Simulation summary

compound, space group, system, observed, method, remark, result
chalcopyrite AgInTe2, -, on the r2SCAN+rVV10 structure, "smallest direct gap = 1.12 eV (300 K, absorption)", HISS, -, calculated least direct gap 1.31 eV
Ca2Mg5Si8O22(OH)2, C2/m, -, volume = 11.03 Å³/atom (diffraction), r2SCAN+D3, -, volume 10.9 Å³/atom
HgCl, "I4/mmm, tetragonal", -, -, DFT-r2SCAN, the highest of several in any direction, LO phonon at Γ 282 cm⁻¹
A15-type V3Ge, -, -, "band gap = 0 eV (A15, a metal, no gap)", revPBE, -, calculated band gap 0.00 eV
CdI2-type NiTe2, -, -, -, DFT-PBEsol, -, spin moment of Ni 0.00 μB
CsCl-type TlI, "Pm-3m, cubic", -, a = 4.2 Å (cP2), DFT-HSE06, -, lattice constant a 4.261 Å
AuIn2, Fm-3m, -, -, r2SCAN+rVV10, -, bulk modulus 76 GPa
wurtzite CuH, -, -, -, PBE+D3, -, isotropic shear modulus 36.1 GPa; isotropic Young's modulus 99.0 GPa; isotropic Poisson's ratio 0.369; elastic constant C11 174 GPa; elastic constant C12 104 GPa; elastic constant C13 102 GPa
ZrCl4, "P2/c, monoclinic", -, "formation enthalpy = -979.8 kJ/mol (monoclinic, 298 K)", vdW-DF3-opt2, -, formation energy -2.01 eV/atom
SiI4, "Pa-3, cubic", -, a = 12.01 Å (cubic), DFT-PBEsol, -, lattice constant a 11.919 Å
Cu3Mg(OH)6Cl2, "P-3m1, trigonal", -, "volume = 10.88 Å³/atom (293 K, diffraction)", MS2, -, volume 10.8 Å³/atom
α-Al2O3, "R-3c, rhombohedral", on the r2SCAN structure, "bulk modulus = 253.5 GPa (295 K, Voigt-Reuss-Hill average of measured elastic constants)", RPA, -, bulk modulus 258 GPa
D03-ordered Fe3Al, -, -, saturation moment per atom = 1.3 μB, r2SCAN+D3, -, net magnetic moment 1.83 μB/atom
HfRh, Pm-3m, -, volume = 16.80 Å³/atom (diffraction), DFT-PBE, -, volume 17.5 Å³/atom
pyrochlore Y2Ti2O7, -, -, "C11 = 329.5 GPa (single crystal, resonant ultrasound spectroscopy)", vdW-DF2, -, isotropic shear modulus 95.7 GPa; isotropic Young's modulus 243 GPa; isotropic Poisson's ratio 0.269; elastic constant C11 318 GPa; elastic constant C12 104 GPa; elastic constant C13 104 GPa
hexagonal CdS, -, -, "formation enthalpy = -162 kJ/mol, or -0.84 eV/atom (α (hexagonal), 298 K)", SCAN, -, formation energy -0.79 eV/atom
CsAg5Te3, "P4_2/mnm, tetragonal", -, volume = 27.51 Å³/atom (diffraction), optB88-vdW, -, volume 27.8 Å³/atom
rock-salt YbS, "Fm-3m, cubic", -, bulk modulus = 72 GPa, DFT-HSE06, -, bulk modulus 58 GPa
orthorhombic YFeO3, "Pnma, orthorhombic", -, -, B3LYP, -, electronic permittivity 5.27
ZrSiS, "P4/nmm, tetragonal", -, -, r2SCAN+D4, "the same as without the splitting, since it is a metal in r²SCAN+D4", highest phonon at Γ with LO-TO splitting 348 cm⁻¹
TbPO4, "I4_1/amd, tetragonal", -, "a = 6.941, c = 6.07 Å (diffraction)", AM05, -, lattice constant a 6.936 Å; lattice constant c 6.019 Å
wurtzite InN, P63mc, -, "C12 = 104 GPa (wurtzite, 300 K); InN (P63mc): C11 = 225 GPa (film, grazing-incidence inelastic x-ray scattering), C13 = 108 GPa (film, grazing-incidence inelastic x-ray scattering)", DFT-r2SCAN, -, isotropic shear modulus 56.7 GPa; isotropic Young's modulus 150 GPa; isotropic Poisson's ratio 0.321; elastic constant C11 224 GPa; elastic constant C12 110 GPa; elastic constant C13 91.5 GPa
wurtzite-derived BeSiN2, -, -, "a = 4.977, b = 5.747, c = 4.674 Å (diffraction, on the paper's own axes)", r2SCANh, -, lattice constant a 4.962 Å; lattice constant b 5.729 Å; lattice constant c 4.662 Å
Cu2MnAl Heusler alloy, -, -, "ordered moment = 3.7 μB (for Mn, 77 K, neutron diffraction)", rev-vdW-DF2, -, spin moment of Mn 3.31 μB